KCN7 (P21/c): theory against experiment

Volume: calculated: DFT-r2SCAN 14.72 Å³/atom | experiment: 14.36 Å³/atom (100 K, diffraction)